Computed values

Within HSEsol, C15 ZrV2 is found to have a spin moment of V of 1.69 μB. In the lab, CuFeS2 (I-42d) shows a formation enthalpy of -190.4 kJ/mol, or -0.4933 eV/atom (tetragonal, 298 K). CuFeS2 in I-42d, tetragonal was studied in LAK, where its formation energy equals -0.63 eV per atom. In experiments on LiB3O5 (Pna21), the band gap is 7.78 eV (298 K, direct). Within G0W0 and the Bethe-Salpeter equation, for the lowest exciton, which may be dark or indirect, LBO (LiB3O5) in Pna21 (on the r2SCAN structure) is found to have a calculated optical gap of 8.57 eV. Experimentally, Sc2O3 (Ia-3) has a bulk modulus of 198 GPa (single crystal, equation of state). cubic Sc2O3 in Ia-3, cubic was studied in r2SCAN+rVV10, where its bulk modulus equals 186 GPa. A15 Nb3Pb in Pm-3n was studied in rev-vdW-DF2, where its net magnetic moment equals 0.00 μB per atom. As measured, Cr7C3 (Pnma) has a formation enthalpy of -0.1546 eV/atom (298 K, adiabatic oxygen combustion calorimetry). Within HSE06+D3, Cr7C3 in Pnma, orthorhombic is found to have a formation energy of 0.27 eV per atom. As measured, Sr2MgSi2O7 (P-421m) has an optical gap of 7.29 eV (powder, 10 K, host exciton peak in synchrotron VUV excitation spectrum). Sr-åkermanite (Sr2MgSi2O7) in P-421m (on the r2SCAN structure) was studied in HSE06 with spin-orbit coupling, where its calculated band gap equals 6.32 eV. Within PBE+D3, LiTi2O4 spinel is found to have a spin moment of Ti of 0.00 μB. ZrTe3O8 in Ia-3, cubic was studied in HSEsol, where its calculated band gap equals 5.15 eV. Within rev-vdW-DF2, Ti3GeC2 in P63/mmc is found to have an elastic constant C33 of 336 GPa, an elastic constant C44 of 137 GPa and an elastic constant C66 of 135 GPa. Within MS2, chalcopyrite ZnSnP2 (remark: without LO-TO splitting) is found to have a highest zone-center phonon frequency of 354 cm⁻¹. Within rVV10, K2Mg(CO3)2 in R-3m, rhombohedral is found to have a formation energy of -2.04 eV per atom. YSAG (Y3Sc2Al3O12) was studied in DFT-r2SCAN, where its formation energy equals -3.72 eV per atom. Li2MoO3(TeO3) in P2_1/c, monoclinic was studied in LAK, where its lattice constant a equals 5.427 Å, its lattice constant b equals 13.254 Å, its lattice constant c equals 8.451 Å and its cell angle β equals 124.33 degrees. In the lab, La4FeSb2Se10 (Pbcm) shows a = 15.596, b = 7.869, c = 13.96 Å (293 K, diffraction, on the paper's own axes). La4FeSb2Se10 in Pbcm, orthorhombic was studied in r2SCAN+rVV10, where its lattice constant a equals 15.621 Å, its lattice constant b equals 7.931 Å and its lattice constant c equals 13.853 Å. In experiments on PtAs2 (Pa-3), the formation enthalpy is -176 kJ/mol, or -0.607 eV per atom (give or take 0.051, at 298 K, from decomposition pressures by torsion effusion). Within B3LYP, PtAs2 in Pa-3, cubic is found to have a formation energy of -0.52 eV per atom. Within DFT-PBE, jamesonite (Pb4FeSb6S14) is found to have a bulk modulus of 24 GPa. Experimentally, LaC2 (I4/mmm) has a = 3.934, c = 6.572 Å (diffraction). Within DFT-PBE, α-LaC2 is found to have a lattice constant a of 3.951 Å and a lattice constant c of 6.576 Å. P2Se5 in P21/c was studied in r2SCAN+D4, where its lattice constant a equals 6.979 Å, its lattice constant b equals 20.546 Å, its lattice constant c equals 5.814 Å and its cell angle β equals 113.95 degrees. Within HSEsol, C14 Laves phase NbFe2 in P6_3/mmc, hexagonal is found to have a net magnetic moment of 1.65 μB per atom. When Er2CdS4 (Fd-3m) is measured, a = 11.1 Å (experimental value from ICSD). Within HSE06+D3, Er2CdS4 in Fd-3m is found to have a lattice constant a of 11.022 Å. K3Cu3Th2S7 in Cmcm, orthorhombic was studied in rVV10, where its lattice constant a equals 4.085 Å, its lattice constant b equals 14.034 Å and its lattice constant c equals 24.877 Å. Within DFT-HSE06, TlHgCl3 in Pnma, orthorhombic is found to have a formation energy of -0.89 eV per atom. When Ti3O5(OH)2 (layered trititanate, C2/m) is measured, the band gap is 3.65 eV (nanostructure, UV-vis diffuse reflectance). Ti3O5(OH)2 in C2/m, monoclinic was studied in vdW-DF2, where its calculated band gap equals 2.95 eV.